Computed values

Calculations on GdGaGe [P-6m2] with MACE-MPA-0 (machine-learned potential) yield a c44 of 65.19 GPa, a νH of 0.251, a polycrystalline longitudinal sound velocity of 4.189 km s⁻¹, a transverse sound velocity vt of the polycrystalline aggregate of 2.417 km s⁻¹ and a Debye temperature from elastic constants of 288.6 K.

Calculations on Sn3S2Se [P-3m1] (on the lattice of Pb3S2Se) with GGA-PBEsol yield a c44 of 37.96 GPa, a νH of 0.222, a polycrystalline longitudinal sound velocity of 3.917 km s⁻¹, a transverse sound velocity vt of the polycrystalline aggregate of 2.342 km s⁻¹ and a Debye temperature from elastic constants of 258.6 K.

Calculations on GaBAsSb [R3m] with PET-OMat-S (machine-learned potential) yield a c44 of 42.04 GPa.

Calculations on InB6P2Sb5 [R3m] with MACE-MPA-0 (machine-learned potential) yield a c44 of 3.80 GPa and a νH of 0.364.

With LDA, we obtain for Hg5S3Se2 [R3m] a c44 of 12.68 GPa, a νH of 0.385, a polycrystalline longitudinal sound velocity of 3.192 km s⁻¹, a transverse sound velocity vt of the polycrystalline aggregate of 1.380 km s⁻¹ and a Debye temperature from elastic constants of 156.4 K.

With SevenNet-0 (machine-learned potential), we obtain for Ba2LiScO4 [P4/mmm] a c44 of 23.13 GPa, a νH of 0.260, a polycrystalline longitudinal sound velocity of 5.100 km s⁻¹, a transverse sound velocity vt of the polycrystalline aggregate of 2.906 km s⁻¹ and a Debye temperature from elastic constants of 368.6 K.

With MACE-MPA-0 (machine-learned potential), we obtain for CdGa2O4 [R3m] (remark: doubtful: the cell is unstable against strain in DFT) a c44 of 24.36 GPa, a νH of 0.357, a polycrystalline longitudinal sound velocity of 5.280 km s⁻¹, a transverse sound velocity vt of the polycrystalline aggregate of 2.490 km s⁻¹ and a Debye temperature from elastic constants of 359.5 K.

With GGA-PBE, we obtain for fluorite-type NiSi2 a c44 of 70.00 GPa.

With SevenNet-0+D3(BJ) (machine-learned potential), we obtain for rhombohedral Sb2Se3 [R-3m] a c44 of 16.28 GPa and a νH of 0.356.

Calculations on ZrTaInC [P-6m2] with PET-OMat-S (machine-learned potential) yield a c44 of 83.39 GPa, a νH of 0.249, a polycrystalline longitudinal sound velocity of 5.021 km s⁻¹, a transverse sound velocity vt of the polycrystalline aggregate of 2.901 km s⁻¹ and a Debye temperature from elastic constants of 372.8 K.

With vdW-DF-cx, we obtain for bcc In a c44 of 8.70 GPa and a νH of 0.464. Experiment gives In (I4/mmm) a Poisson's ratio of 0.45 (polycrystal, ultrasonic pulse-echo).

With GFN1-xTB (tight binding), we obtain for Al3P2As [P3m1] a c44 of 29.79 GPa, a νH of 0.286, a hardness (Vickers, empirical estimate) of 5.214 GPa, a polycrystalline longitudinal sound velocity of 6.407 km s⁻¹, a transverse sound velocity vt of the polycrystalline aggregate of 3.506 km s⁻¹ and a Debye temperature from elastic constants of 418.8 K.

Calculations on Cd2SnGeO6 [R3] with MACE-MPA-0 (machine-learned potential) yield a c44 of 70.18 GPa.

With GGA-PBEsol, we obtain for Sn3P4 [P63/m] a c44 of 11.75 GPa.

With GGA-PBEsol, we obtain for SnSe [P42/mmc] a c44 of 0.66 GPa.

With PET-OMat-S (machine-learned potential), we obtain for ZrNbCSi [R3m] a c44 of 21.03 GPa, a νH of 0.389, a polycrystalline longitudinal sound velocity of 5.821 km s⁻¹, a transverse sound velocity vt of the polycrystalline aggregate of 2.486 km s⁻¹ and a Debye temperature from elastic constants of 336.9 K.